Computed values

compound; symmetry; case; method; remark; result; experimental value
CuAuIn2Te4; I-4; -; DFT (PBEsol); -; average volume per atom 31.0 Å^3/atom; -
Al₆PAs₃Sb₂; P3m1; at the lattice parameters of Ga₆PAs₃Sb₂; HSE06 hybrid DFT; -; theoretical minimum direct energy gap 1.188 eV; -
AgTaF₆ (silver hexafluorotantalate); R3̄m; -; TASK; -; theoretical energy band gap 5.03 eV; -
AgGaSeTe; I2₁2₁2₁; -; BEEF-vdW; -; theoretical energy band gap 0.25 eV; -
LaCd₃Al₂; P6/mmm; -; PET-OMat-S (machine-learned potential); -; "C44 24.67 GPa; Poisson's ratio (Voigt–Reuss–Hill average) 0.337; speed of sound (longitudinal, polycrystalline) 3.616 km/s; polycrystalline transverse sound velocity 1.794 km/s; Debye characteristic temperature from elastic data 210.4 K"; -
AlB2N3; P3m1; -1% biaxial strain in the (11-20) plane; evGW0@r²SCAN; -; theoretical energy band gap 4.81 eV; -
RuIn₂; Fddd; -; PBEsol+DMFT; -; "long-time d-shell moment in the paramagnet (maximum over sites) 0.050 μ_B; largest instantaneous d-electron local moment 1.482 μ_B; quasiparticle mass enhancement 1/Z 1.189"; -
SnTi₂Se₆; C2/m; -; optB88-vdW; doubtful: it includes the strain energy of another functional's geometry; formation energy -0.85 eV/atom; -
TiSi₂C₃; I4̄m2; -0.75% strain applied along the [001] axis; r2SCAN meta-GGA; -; theoretical minimum direct energy gap 1.108 eV; -
Mg₂Nb₂Zr; I4/mmm; at the lattice parameters of Mg₂Hf₂Zr; PET-OMAD-S (machine-learned potential); -; lowest optical phonon frequency at Γ (imaginary shown as negative) 59.87 cm^-1; -
Pb2MgSnTe4; R3m; -; vdW-DF-C09; -; reciprocal of the direction-averaged inverse hole effective mass 0.116 mₑ; -
Ag₂AlInSeS₃; P1; -; DFT (PBEsol); -; average electron effective mass 0.13 mₑ; -
CuInTe₂ (copper indium telluride); I4̄2d; -; r²SCAN+SOC; -; average volume per atom 30.3 Å^3/atom; volume 29.33 Å³/atom (diffraction)
MgHfPd₂; Fm3̄m; under biaxial strain of +3% in the (111) plane; r2SCAN meta-GGA; -; lowest optical phonon frequency at Γ (imaginary shown as negative) 79.12 cm^-1; -
TaS (tantalum monosulfide); P6₃/mmc; -; PBEsol+SOC; -; DOS within ~0.2 eV of E_F 0.610 states/eV per atom; -
Ba5Sb3P; Cmc21; -; DFT (PBEsol); doubtful; total (electronic + ionic) dielectric constant 24.6; -
CaAg₂Ga₃; P6/mmm; -; PET-MAD-S 1.6 (machine-learned potential); -; incompressibility 69 GPa; -
RbVOBr₄; C2; -; HSE06 hybrid DFT; -; average volume per atom 33.4 Å^3/atom; -
HfZrSnTe6; P312; -; DFT-LDA; doubtful: it includes the strain energy of another functional's geometry; formation energy -0.53 eV/atom; -
In₄PAsSb₂; R3m; -; HSE06 hybrid DFT; -; average volume per atom 31.0 Å^3/atom; -
MgSn₂; R32; -; vdW-DF-cx; -; formation energy -0.10 eV/atom; -
ZrNiAuAl; P6̄m2; -; r²SCAN+rVV10; -; DOS within ~0.2 eV of E_F 0.449 states/eV per atom; -
NaRuF₆; R3̄; -; HSE06 hybrid DFT; doubtful: it relaxed to a cell whose proportions differ from the given one's by over 8%; average volume per atom 17.3 Å^3/atom; -
InBiO₄; P2/c; under biaxial strain of -1.5% in the (001) plane; r2SCAN meta-GGA; -; "largest Bi–ligand distance in the first coordination shell 2.156 Å; ε_zz (z normal to the (001) plane) 1.347 %"; -